Zn$_{2}$NbAsO$_{7}$ in C2/m by SevenNet-l3i5 (machine-learned potential) (remark: without LO-TO splitting) → ω$_{max}$(Γ) 884 cm⁻¹
3R-copper indium oxide, +0.5% (10$\bar{1}$0) biaxial strain by PBEsol (remark: without LO-TO splitting) → ω$_{max}$(Γ) 647 cm⁻¹; vs lab value: unstrained CuInO2 (3-layer polytype, R-3m): highest zone-centre phonon 678 cm⁻¹ (powder, Raman)
Re$_{2}$Pb in I4/mmm by PBEsol (remark: without LO-TO splitting) → ω$_{max}$(Γ) 201 cm⁻¹
antifluorite sodium selenide by PBEsol (remark: without LO-TO splitting) → ω$_{max}$(Γ) 179 cm⁻¹
L12 PdCu$_{3}$ in Pm$\bar{3}$m by PBEsol (remark: without LO-TO splitting) → ω$_{max}$(Γ) 250 cm⁻¹
InSc$_{3}$Al$_{2}$N$_{6}$ in Cm by PET-MAD-S 1.6 (machine-learned potential) (remark: without LO-TO splitting) → ω$_{max}$(Γ) 726 cm⁻¹
aluminum tantalate in Cmmm, under 9 GPa by r2SCAN (remark: without LO-TO splitting) → ω$_{max}$(Γ) 903 cm⁻¹
Pd8In3Sb in P-6m2 by MACE-MPA-0 (machine-learned potential) (remark: without LO-TO splitting) → ω$_{max}$(Γ) 184 cm⁻¹
boron phosphide in P$\bar{6}$m2, +1% (0001) biaxial strain by GFN1-xTB (tight binding) (remark: without LO-TO splitting) → ω$_{max}$(Γ) 876 cm⁻¹; vs lab value: unstrained BP (zinc blende, F-43m): highest zone-centre phonon 794 cm⁻¹ (300 K, Raman scattering)
WCr$_{3}$O$_{8}$ in Pm by MACE-MPA-0 (machine-learned potential) (remark: without LO-TO splitting) → ω$_{max}$(Γ) 676 cm⁻¹
strontium magnesium fluoride in P4/nmm by PET-MAD-S 1.6 (machine-learned potential) (remark: without LO-TO splitting) → ω$_{max}$(Γ) 464 cm⁻¹
ZrNb3Si2Ge2 in Pmm2 by PET-OMat-S (machine-learned potential) (remark: doubtful: it relaxed to a cell whose proportions differ from the given one's by over 8%; without LO-TO splitting) → ω$_{max}$(Γ) 343 cm⁻¹
L10 AuAg in P4/mmm, +1.5% uniaxial strain along [100] by MACE-MPA-0 (machine-learned potential) (remark: without LO-TO splitting) → ω$_{max}$(Γ) 138 cm⁻¹
Fe$_{3}$NiP$_{4}$ in Cm by MACE-MPA-0 (machine-learned potential) (remark: without LO-TO splitting) → ω$_{max}$(Γ) 301 cm⁻¹
TaW$_{3}$ in Ama2 by EAM (force field) (remark: without LO-TO splitting) → ω$_{max}$(Γ) 262 cm⁻¹
AlV$_{3}$O$_{6}$ in Pm by SevenNet-l3i5 (machine-learned potential) (remark: doubtful: it relaxed to a cell whose proportions differ from the given one's by over 8%; without LO-TO splitting) → ω$_{max}$(Γ) 659 cm⁻¹
BiSbTe3, sheet, +4.5% biaxial strain in its plane by LDA (remark: without LO-TO splitting) → ω$_{max}$(Γ) 153 cm⁻¹
cadmium telluride, uniaxially strained by +2.4% along [001] by rSCAN (remark: without LO-TO splitting) → ω$_{max}$(Γ) 137 cm⁻¹; vs lab value: unstrained CdTe (F-43m): highest zone-centre phonon 141 cm⁻¹ (Raman scattering)
InB$_{2}$N$_{2}$P in Cm by LDA (remark: without LO-TO splitting) → ω$_{max}$(Γ) 1224 cm⁻¹
MoWS4 in P-6m2, +0.5% biaxial strain in the (0001) plane by GFN1-xTB (tight binding) (remark: doubtful: it relaxed to a cell whose proportions differ from the given one's by over 8%; without LO-TO splitting) → ω$_{max}$(Γ) 442 cm⁻¹
Li$_{3}$Cl$_{2}$F in I4/mmm by SevenNet-0+D3(BJ) (machine-learned potential) (remark: without LO-TO splitting) → ω$_{max}$(Γ) 485 cm⁻¹
ordered Si$_{0.5}$Ge$_{0.5}$ in P2$_{1}$/m, -2% (001) biaxial strain by PBEsol (remark: without LO-TO splitting) → ω$_{max}$(Γ) 492 cm⁻¹; vs lab value: Si0.5Ge0.5 (diamond-type random alloy, Fd-3m): highest zone-centre phonon 490 cm⁻¹ (film, 300 K, Raman scattering)
ordered Sc$_{0.4}$In$_{0.4}$Al$_{0.2}$N in Cm by PET-OMat-S+D3(BJ) (machine-learned potential) (remark: without LO-TO splitting) → ω$_{max}$(Γ) 634 cm⁻¹
CoRhAl$_{2}$ in P4/mmm by PBE (remark: without LO-TO splitting) → ω$_{max}$(Γ) 410 cm⁻¹
LiAgCl2 in P4/mmm by PBE (remark: without LO-TO splitting) → ω$_{max}$(Γ) 188 cm⁻¹
antiperovskite Ca$_{3}$SnO, +1.5% (001) biaxial strain by r2SCAN (remark: without LO-TO splitting) → ω$_{max}$(Γ) 318 cm⁻¹
HfZrCN in P4/mmm, under 4.5 GPa by PBEsol (remark: without LO-TO splitting) → ω$_{max}$(Γ) 563 cm⁻¹
K2CaH2I2 in P4/mmm by SevenNet-0+D3(BJ) (machine-learned potential) (remark: without LO-TO splitting) → ω$_{max}$(Γ) 1034 cm⁻¹
IrRh$_{2}$NiAl$_{4}$ in Pmm2 by SevenNet-l3i5 (machine-learned potential) (remark: without LO-TO splitting) → ω$_{max}$(Γ) 367 cm⁻¹
Re2FeCu in Pmm2 by MACE-MPA-0 (machine-learned potential) (remark: without LO-TO splitting) → ω$_{max}$(Γ) 213 cm⁻¹
Al$_{2}$NP in P3m1, -0.5% (0001) biaxial strain by SevenNet-l3i5 (machine-learned potential) (remark: without LO-TO splitting) → ω$_{max}$(Γ) 614 cm⁻¹
In2Ga3AlN6 in P3m1 by PBEsol (remark: without LO-TO splitting) → ω$_{max}$(Γ) 778 cm⁻¹